Computed values

1. LiBC [P63/mmc]: PBEsol cell volume per atom 7.5 A^3/atom
2. anti-La2O3-type Mg3Sb2, under 4 GPa: revTPSS cell volume per atom 24.2 A^3/atom; vs lab value: Mg3Sb2 (P-3m1) at ambient pressure: volume = 26.18 Å³/atom (diffraction)
3. β′-TiNi2Al: LDA bulk modulus B0 196 GPa
4. Cu3Al2RhO6 [C2/m]: PBEsol (remark: doubtful) electron effective mass 1.51 m₀
5. MgHgS2 [P-4m2]: r²SCAN (remark: without LO-TO splitting) highest Γ-point phonon frequency 349 cm-1
6. cubic AlSb, -3% strain applied along the [110] axis: PBEsol Hill shear modulus 29.12 GPa, E_VRH 74.74 GPa, strain energy Es 6.843 meV atom⁻¹, axial stress under uniaxial loading (tensile positive) -2.476 GPa, VRH Poisson's ratio 0.283; vs lab value: unstrained AlSb (F-43m): shear modulus = 33 GPa (polycrystal, 298 K), Young's modulus = 83 GPa (polycrystal, 298 K), Poisson's ratio = 0.268 (isotropic average of measured elastic constants)
7. epsilon-TiH2, under 3 GPa: PBEsol (remark: doubtful) mean Fermi velocity ⟨vF⟩ 2.535 10⁵ m/s
8. LaAlGe [I41md], at 1 GPa: PBEsol unit-cell edge length a 4.289 Å, lattice parameter c 14.70 Å, theoretical density 5.860 g/cm³, average nearest-neighbor distance 2.717 Å, minimum first-shell distance around Al 2.449 Å, longest Al bond length in the first coordination shell 2.470 Å; vs lab value: LaAlGe (tetragonal, ordered alpha-ThSi2 derivative, I41md) at ambient pressure: a = 4.339, c = 14.821 Å (single crystal, 300 K, powder XRD)